Calculated properties

According to r²SCAN, NaLaTa2O7 (Cmc21) has a volume of 12.9 Å³ per atom.

According to r²SCAN, CsMn6Ge2 (P4/mmm) has a volume of 22.2 Å³ per atom.

According to r²SCAN, Ca₂Pd₂Ge₃ (Cmcm) has a volume of 19.6 Å³ per atom.

According to r²SCAN, LiCaPtIn (F4̄3m) has a volume of 19.5 Å³ per atom.

According to r2SCAN+D4, SbTeSe₄ (P2/m) has a volume of 27.2 Å³ per atom.

At the r2SCAN+U+rVV10 level, Cu₁₇O₁₈ (P1̄) shows a volume of 10.4 Å³ per atom.

According to r²SCAN, Nb₂ReAu (P4/nmm) has a volume of 16.9 Å³ per atom.

According to r2SCAN+U, FeAsO₄ (Cmcm) has a volume of 11.7 Å³ per atom. Experimentally, FeAsO4 (P21/c) has a volume of 12.36 Å³/atom (diffraction).

At the r²SCAN level, ScSb₅O₁₄ (P2₁) shows a volume of 11.6 Å³ per atom.

At the HSE06 level, CsIr(SO₄)₂ (C2/m) shows a volume of 15.2 Å³ per atom.

According to r²SCAN, CeTbSe₃ (R3c) has a volume of 30.7 Å³ per atom.

According to r²SCAN, Ba₅TaMo₄O₉F₂₁ (P1) has a volume of 14.6 Å³ per atom.